{"compound": "cadmium orthosilicate (Cd2SiO4)", "space_group": "#139", "method": "vdW-DF3-opt2", "remark": "without LO-TO splitting", "highest phonon wavenumber at q = 0 (without LO–TO splitting) [cm⁻¹]": 791}
{"compound": "BaCaAs2", "space_group": "#187", "system": "[1-100] axis strained by +2%, remaining dimensions unchanged", "method": "r2SCAN meta-GGA", "remark": "without LO-TO splitting", "highest phonon wavenumber at q = 0 (without LO–TO splitting) [cm⁻¹]": 226}
{"compound": "FeCo3Ni2", "space_group": "#10", "method": "GGA-PBEsol", "remark": "without LO-TO splitting", "highest phonon wavenumber at q = 0 (without LO–TO splitting) [cm⁻¹]": 294}
{"compound": "SrAlSn3", "space_group": "#107", "method": "GGA-PBEsol", "remark": "without LO-TO splitting", "highest phonon wavenumber at q = 0 (without LO–TO splitting) [cm⁻¹]": 275}
{"compound": "CaPbTi2O6", "space_group": "#25", "method": "GGA-PBEsol", "remark": "without LO-TO splitting", "highest phonon wavenumber at q = 0 (without LO–TO splitting) [cm⁻¹]": 749}
{"compound": "Hf4ZnCu", "space_group": "#123", "method": "SevenNet-0 (machine-learned potential)", "remark": "without LO-TO splitting", "highest phonon wavenumber at q = 0 (without LO–TO splitting) [cm⁻¹]": 145}
{"compound": "Sc3YO", "space_group": "#221", "system": "under 0.5 GPa pressure", "method": "HSE12s", "remark": "without LO-TO splitting", "highest phonon wavenumber at q = 0 (without LO–TO splitting) [cm⁻¹]": 233}
{"compound": "LiRhF4", "space_group": "#65", "system": "-1.2% axial strain in the [010] direction", "method": "GGA-PBEsol", "remark": "without LO-TO splitting", "highest phonon wavenumber at q = 0 (without LO–TO splitting) [cm⁻¹]": 560}
{"compound": "Si5C3Ge2", "space_group": "#119", "system": "(001) in-plane biaxial strain of +1.6%, no out-of-plane cell relaxation", "method": "r2SCAN meta-GGA", "remark": "without LO-TO splitting", "highest phonon wavenumber at q = 0 (without LO–TO splitting) [cm⁻¹]": 699}
{"compound": "YNi3Zn2", "space_group": "#191", "method": "GGA-PBEsol", "remark": "without LO-TO splitting", "highest phonon wavenumber at q = 0 (without LO–TO splitting) [cm⁻¹]": 312}
{"compound": "HfZrMn4", "space_group": "#216", "method": "PET-OMat-S (machine-learned potential)", "remark": "doubtful: the differences between the cells may be largely numerical noise or rounding; without LO-TO splitting", "highest phonon wavenumber at q = 0 (without LO–TO splitting) [cm⁻¹]": 310}
{"compound": "Cd3SSeTe", "space_group": "P3m1", "method": "PET-OMat-S (machine-learned potential)", "remark": "without LO-TO splitting", "highest phonon wavenumber at q = 0 (without LO–TO splitting) [cm⁻¹]": 253}
{"compound": "Cu4Al3", "space_group": "#71", "method": "PET-OMat-S (machine-learned potential)", "remark": "without LO-TO splitting", "highest phonon wavenumber at q = 0 (without LO–TO splitting) [cm⁻¹]": 346}
{"compound": "AgCuHgSnTe4", "space_group": "#82", "system": "under 2 GPa pressure", "method": "PET-OMAD-S (machine-learned potential)", "remark": "without LO-TO splitting", "highest phonon wavenumber at q = 0 (without LO–TO splitting) [cm⁻¹]": 194}
{"compound": "tungsten disulfide (WS2)", "space_group": "#166", "measured": "WS2 (P63/mmc): highest zone-centre phonon 438 cm⁻¹ (at 300 K, by infrared reflectance, on a pressed pellet)", "method": "r2SCAN+rVV10", "remark": "without LO-TO splitting", "highest phonon wavenumber at q = 0 (without LO–TO splitting) [cm⁻¹]": 385}
{"compound": "CdSc2SeTe3", "space_group": "#1", "method": "PET-OMat-S (machine-learned potential)", "remark": "without LO-TO splitting", "highest phonon wavenumber at q = 0 (without LO–TO splitting) [cm⁻¹]": 262}
{"compound": "ZrPdAl2", "space_group": "#63", "method": "PET-OMat-S (machine-learned potential)", "remark": "without LO-TO splitting", "highest phonon wavenumber at q = 0 (without LO–TO splitting) [cm⁻¹]": 375}
{"compound": "MgScSn2", "space_group": "#123", "method": "GGA-PBEsol", "remark": "without LO-TO splitting", "highest phonon wavenumber at q = 0 (without LO–TO splitting) [cm⁻¹]": 223}
{"compound": "Sc2SiGeTe6", "space_group": "#146", "method": "DFT-LDA", "remark": "without LO-TO splitting", "highest phonon wavenumber at q = 0 (without LO–TO splitting) [cm⁻¹]": 413}
{"compound": "L12 Ni3Fe", "space_group": "Pm-3m", "system": "-3% uniaxial strain along [110], other dimensions held", "method": "HSE06 hybrid DFT", "remark": "without LO-TO splitting", "highest phonon wavenumber at q = 0 (without LO–TO splitting) [cm⁻¹]": 329}
{"compound": "SbNO", "space_group": "#9", "method": "GGA-PBEsol", "remark": "without LO-TO splitting", "highest phonon wavenumber at q = 0 (without LO–TO splitting) [cm⁻¹]": 846}
{"compound": "AlSe", "space_group": "C2/m", "method": "rev-vdW-DF2", "remark": "without LO-TO splitting", "highest phonon wavenumber at q = 0 (without LO–TO splitting) [cm⁻¹]": 450}
{"compound": "LiAg4F5", "space_group": "#87", "method": "GGA-PBEsol", "remark": "without LO-TO splitting", "highest phonon wavenumber at q = 0 (without LO–TO splitting) [cm⁻¹]": 365}
{"compound": "TaNi2Ga", "space_group": "#225", "method": "PET-OMat-S (machine-learned potential)", "remark": "without LO-TO splitting", "highest phonon wavenumber at q = 0 (without LO–TO splitting) [cm⁻¹]": 192}
{"compound": "Mg2SnS3O", "space_group": "#8", "method": "r2SCAN meta-GGA", "remark": "without LO-TO splitting", "highest phonon wavenumber at q = 0 (without LO–TO splitting) [cm⁻¹]": 572}
{"compound": "InGa2BSb3P", "space_group": "#8", "system": "(010)-plane biaxial strain: -1%", "method": "r2SCAN meta-GGA", "remark": "without LO-TO splitting", "highest phonon wavenumber at q = 0 (without LO–TO splitting) [cm⁻¹]": 579}
{"compound": "Ti2GaC", "space_group": "#160", "method": "HSE12s", "remark": "without LO-TO splitting", "highest phonon wavenumber at q = 0 (without LO–TO splitting) [cm⁻¹]": 680}
{"compound": "Zr2GeN", "space_group": "#194", "method": "r2SCAN meta-GGA", "remark": "without LO-TO splitting", "highest phonon wavenumber at q = 0 (without LO–TO splitting) [cm⁻¹]": 510}
{"compound": "Fe6ZnSi", "space_group": "#123", "method": "HSE06 hybrid DFT", "remark": "without LO-TO splitting", "highest phonon wavenumber at q = 0 (without LO–TO splitting) [cm⁻¹]": 301}
{"compound": "HgCd4Se5", "space_group": "#82", "method": "r2SCAN meta-GGA", "remark": "without LO-TO splitting", "highest phonon wavenumber at q = 0 (without LO–TO splitting) [cm⁻¹]": 188}
{"compound": "Rb2AgNbO4", "space_group": "#121", "system": "constrained to the Rb2KNbO4 lattice", "method": "SevenNet-l3i5+D3(BJ) (machine-learned potential)", "remark": "without LO-TO splitting", "highest phonon wavenumber at q = 0 (without LO–TO splitting) [cm⁻¹]": 756}
{"compound": "Mg2CdO3", "space_group": "#164", "system": "(10-10)-plane biaxial strain: -1.6%", "method": "GGA-PBEsol", "remark": "without LO-TO splitting", "highest phonon wavenumber at q = 0 (without LO–TO splitting) [cm⁻¹]": 593}